Simulation summary

| Compound | Space group | expt. | Method | Remark | Result |
|---|---|---|---|---|---|
| wolframite-type MoMgO$_{4}$ | - | - | PBE+D3 | - | a-axis lattice constant 4.701 angstrom; lattice parameter b 5.720 angstrom; lattice parameter c 4.900 angstrom; unit cell parameter beta 90.01 degrees |
| Mn$_{3}$B$_{4}$ | Immm | a = 2.96, b = 3.032, c = 12.86 Å (diffraction, on the paper's own axes) | LAK | - | a-axis lattice constant 2.959 angstrom; lattice parameter b 3.088 angstrom; lattice parameter c 13.019 angstrom |
| CrF$_{3}$ | R$\bar{3}$c | a = 4.986, c = 13.214 Å (time-of-flight neutron powder diffraction) | DFT-r2SCAN | - | a-axis lattice constant 4.959 angstrom; lattice parameter c 13.245 angstrom |
| Ni$_{3}$S$_{4}$ | Fd$\bar{3}$m | a = 9.5 Å (spinel) | rev-vdW-DF2 | - | a-axis lattice constant 9.409 angstrom |
| V$_{2}$Ba$_{3}$O$_{8}$ | R$\bar{3}$m | a = 5.791, c = 21.321 Å (diffraction) | MS2 | - | a-axis lattice constant 5.780 angstrom; lattice parameter c 21.307 angstrom |
| C15 V$_{2}$Ta | Fd$\bar{3}$m | a = 7.16 Å (MgCu2 type, neutron diffraction) | vdW-DF-cx | - | a-axis lattice constant 7.056 angstrom |
| OsGe2 | C2/m | - | r2SCAN0 | - | a-axis lattice constant 8.927 angstrom; lattice parameter b 3.074 angstrom; lattice parameter c 7.665 angstrom; unit cell parameter beta 119.19 degrees |
| Ba$_{3}$GeS$_{5}$ | Pnma | a = 12.053, b = 9.55, c = 8.598 Å (296 K, diffraction, on the paper's own axes) | vdW-DF-cx | - | a-axis lattice constant 11.872 angstrom; lattice parameter b 9.531 angstrom; lattice parameter c 8.518 angstrom |
| double perovskite WCoBa$_{2}$O$_{6}$ | - | a = 8.108 Å (diffraction) | DFT-PBE | - | a-axis lattice constant 8.154 angstrom |
| ZnSeO$_{3}$ | Pbca | a = 6.225, b = 11.976, c = 7.188 Å (diffraction, on the paper's own axes) | RPBE | it relaxed far from the starting structure | a-axis lattice constant 7.660 angstrom; lattice parameter b 11.609 angstrom; lattice parameter c 7.966 angstrom |
| tetragonal Nd$_{4}$InSbS$_{9}$ | No. 96 | a = 10.072, c = 27.829 Å (293 K, diffraction) | PBE0 | - | a-axis lattice constant 10.200 angstrom; lattice parameter c 27.939 angstrom |
| SnBa$_{2}$CsS$_{4}$Cl | P2$_{1}$/c | - | revPBE | - | a-axis lattice constant 10.176 angstrom; lattice parameter b 9.165 angstrom; lattice parameter c 13.055 angstrom; unit cell parameter beta 91.44 degrees |
| BaSO$_{4}$ | Pnma | a = 8.872, b = 5.452, c = 7.149 Å (powder XRD at ambient conditions, on the paper's own axes) | r2SCAN+rVV10 | - | a-axis lattice constant 8.855 angstrom; lattice parameter b 5.405 angstrom; lattice parameter c 7.125 angstrom |
| InI | Cmcm | a = 4.763, b = 12.781, c = 4.909 Å (diffraction, on the paper's own axes) | B3LYP | it relaxed far from the starting structure | a-axis lattice constant 5.114 angstrom; lattice parameter b 21.975 angstrom; lattice parameter c 5.068 angstrom |
| Cu2MgSiS4 | Pmn21 | a = 7.563, b = 6.448, c = 6.179 Å (293 K, diffraction, on the paper's own axes) | r2SCAN0 | - | a-axis lattice constant 7.543 angstrom; lattice parameter b 6.442 angstrom; lattice parameter c 6.175 angstrom |
| C15 Fe$_{2}$Zr | Fd$\bar{3}$m | a = 7.06 Å | BEEF-vdW | - | a-axis lattice constant 7.078 angstrom |
| calcium ferrite-type In$_{2}$SrO$_{4}$ | - | a = 9.809, b = 3.265, c = 11.449 Å (diffraction, on the paper's own axes) | B3LYP | - | a-axis lattice constant 9.960 angstrom; lattice parameter b 3.303 angstrom; lattice parameter c 11.624 angstrom |
| GdAg2 | I4/mmm | a = 3.728, c = 9.296 Å (MoSi2 type, X-ray diffraction) | revPBE+D3 | - | a-axis lattice constant 3.670 angstrom; lattice parameter c 9.265 angstrom |
| KYbSiS4 | P21 | a = 6.316, b = 6.557, c = 8.571 Å (single crystal, 298 K, single-crystal X-ray diffraction, on the paper's own axes) | r2SCAN+rVV10 | - | a-axis lattice constant 6.351 angstrom; lattice parameter b 6.565 angstrom; lattice parameter c 8.435 angstrom; unit cell parameter beta 107.77 degrees |
| Mn$_{3}$O$_{4}$ | I4$_{1}$/amd | a = 5.76, c = 9.44 Å (hausmannite) | B3LYP | - | a-axis lattice constant 5.789 angstrom; lattice parameter c 9.639 angstrom |
| CsAg5Te3 | P42/mnm | a = 14.67, c = 4.6 Å | r2SCAN+rVV10 | - | a-axis lattice constant 14.619 angstrom; lattice parameter c 4.547 angstrom |
| PtLa | Cmcm | a = 3.974, b = 11.037, c = 4.558 Å (on the paper's own axes) | SCAN | - | a-axis lattice constant 3.987 angstrom; lattice parameter b 11.080 angstrom; lattice parameter c 4.508 angstrom |
| Fe2(SeO3)3 | P63/m | a = 7.872, c = 7.326 Å (single crystal, single-crystal X-ray diffraction) | DFT-PBE | - | a-axis lattice constant 8.154 angstrom; lattice parameter c 7.493 angstrom |
| CdYb$_{2}$S$_{4}$ | Fd$\bar{3}$m | a = 11.068 Å (spinel) | DFT-HSE06 | - | a-axis lattice constant 11.123 angstrom |